C8H20NiO8 (P-1): calculated and measured properties

Volume. Calculations give 7.75 Å³/atom with r2SCAN+rVV10. Measurements give 8.35 Å³/atom (293 K, diffraction).